{"compound": "L10 PtFe", "space_group": "P4/mmm", "method": "GGA-PBE", "theoretical density [g/cc]": 14.89, "average nearest-neighbour interatomic distance [Å]": 2.694, "length of lattice vector a [Å]": 2.727, "cell parameter along the c axis [Å]": 3.762, "mean distance between the platinum site and the 12 closest atoms [Å]": 2.705, "measured": "a = 2.724, c = 3.72 Å (X-ray diffraction); PtFe (tetraferroplatinum, tetragonal, P4/mmm): density 15.16 g/cm³"}
{"compound": "Ta3AlC2 MAX phase", "system": "[1-100] axis strained uniaxially by -1%", "method": "GGA-PBE", "volume per atom [Å³ per atom]": 13, "measured": "unstrained Ta3AlC2 (P63/mmc): volume 13.32 Å³/atom (293 K, diffraction)"}
{"compound": "Pb2ZrTiO6", "space_group": "Amm2", "method": "PBE+U", "remark": "doubtful", "CBM effective mass [m_e]": 0.36}
{"compound": "orthorhombic CaCl2", "space_group": "Pnnm", "method": "GGA-PBEsol", "volume per atom [Å³ per atom]": 28, "measured": "volume 28.09 Å³/atom (diffraction)"}
{"compound": "Cr1 Ir3", "space_group": "Pm-3m", "method": "DFT-LDA", "remark": "without LO-TO splitting", "highest-frequency Γ mode without LO–TO splitting [cm-1]": 189}
{"compound": "Ga1 O6 Pb2 V1", "space_group": "P4/mmm", "method": "GGA-PBEsol", "volume per atom [Å³ per atom]": 12}
{"compound": "sodium fluoride (NaF)", "space_group": "P6_3/mmc", "method": "DFT-LDA", "theoretical density [g/cc]": 2.491, "average nearest-neighbour interatomic distance [Å]": 2.195, "length of lattice vector a [Å]": 3.801, "cell parameter along the c axis [Å]": 4.472, "shortest interatomic distance involving Na [Å]": 2.195, "measured": "NaF (villiaumite, Fm-3m): density 2.78 g/cm³"}
{"compound": "ordered CuS0.5Se0.5", "space_group": "P3m1", "method": "GGA-PBEsol", "length of lattice vector a [Å]": 3.800, "cell parameter along the c axis [Å]": 16.91, "theoretical density [g/cc]": 5.610, "average nearest-neighbour interatomic distance [Å]": 2.286, "shortest Cu nearest-neighbour distance [Å]": 2.264, "longest Cu bond length in the first coordination shell [Å]": 2.771}
{"compound": "ordered In0.4Ga0.2Al0.4P", "space_group": "Cm", "method": "DFT-LDA", "remark": "doubtful: it includes the strain energy of another functional's geometry", "E_f [eV per atom]": -0.4}
{"compound": "Cd2 Cr1 Pt2 V1", "space_group": "R3m", "method": "PET-OMat-S (machine-learned potential)", "remark": "not the ground state", "stiffness matrix element C44 [GPa]": 16.10}
{"compound": "C6 Nb5 Ta1", "space_group": "P-6", "system": "under biaxial strain of +2% in the (0001) plane, other dimensions fixed", "method": "SevenNet-0 (machine-learned potential)", "strain energy [meV atom⁻¹]": 18.16, "direction-averaged in-plane stress σ_ip (positive for tension) [GPa]": 11.32}
{"compound": "SnHfS2Se2", "space_group": "P3m1", "system": "on the lattice of SnPtS2Se2", "method": "PBE+D3(BJ)", "VRH shear modulus G [GPa]": 33.99, "Young's modulus (Voigt–Reuss–Hill average) [GPa]": 86.90, "stiffness matrix element C11 [GPa]": 134.4, "stiffness matrix element C12 [GPa]": 40.63, "stiffness matrix element C13 [GPa]": 37.62}
{"compound": "ordered In0.5GaAl0.5O3", "space_group": "Cm", "method": "GGA-PBEsol", "lowest optical-branch frequency at the BZ center (negative for an imaginary mode) [cm-1]": 98.76}
{"compound": "TiMoSi4", "space_group": "F222", "system": "+2% uniaxial strain along [100]", "method": "DFT-LDA", "average DOS within approximately ±0.2 eV of the Fermi level [states/eV per atom]": 0.397}
{"compound": "ordered In1.5Al0.5AuSb3", "space_group": "C222", "method": "SevenNet-0 (machine-learned potential)", "VRH shear modulus G [GPa]": 8.03, "Young's modulus (Voigt–Reuss–Hill average) [GPa]": 22.76, "polycrystalline Poisson's ratio ν (Hill average)": 0.417, "longitudinal sound speed in the polycrystalline material [km/s]": 3.029, "aggregate shear-wave velocity V_S [km/s]": 1.141, "Debye temperature (elastic) [K]": 119.5}
{"compound": "Ge2 Ru2 Th1", "space_group": "I4/mmm", "system": "[110] axis strained uniaxially by +0.8%", "method": "r2SCAN+rVV10", "average DOS within approximately ±0.2 eV of the Fermi level [states/eV per atom]": 0.431}
{"compound": "ordered AlP0.5As0.5", "space_group": "R3m", "method": "r2SCAN meta-GGA", "remark": "doubtful: it includes the strain energy of another functional's geometry", "E_f [eV per atom]": -0.7}
{"compound": "Hf1 O4 Sn1", "space_group": "Pnc2", "method": "WC", "calculated electronic band gap [eV]": 3.0}
{"compound": "aluminium diboride (AlB2)", "space_group": "P6/mmm", "system": "using the MgB2 cell parameters", "method": "r2SCAN meta-GGA", "calculated electronic band gap [eV]": 0.0}
{"compound": "Pd1 Pt1 Si2", "space_group": "Pmn2_1", "method": "CHGNet 0.3.0 (machine-learned potential)", "volume per atom [Å³ per atom]": 15}
{"compound": "As1 Ba1 Bi1 Hf1", "space_group": "R3m", "system": "using the BaHfSbBi cell parameters", "method": "GGA-PBE", "average DOS within approximately ±0.2 eV of the Fermi level [states/eV per atom]": 0.265, "mean magnitude of the group velocity on the Fermi surface [10⁵ m/s]": 4.936}
{"compound": "Al2Se2ClBr", "space_group": "Pmm2", "system": "+2.4% biaxial strain in the (001) plane", "method": "PBE0", "calculated E_g^dir [eV]": 3.054}
{"compound": "Rb2PtH6", "space_group": "Fm-3m", "method": "MACE-MPA-0 (machine-learned potential)", "volume per atom [Å³ per atom]": 17}
{"compound": "MnCo4Ni3", "space_group": "P-4m2", "method": "SevenNet-l3i5 (machine-learned potential)", "remark": "without LO-TO splitting", "highest-frequency Γ mode without LO–TO splitting [cm-1]": 281}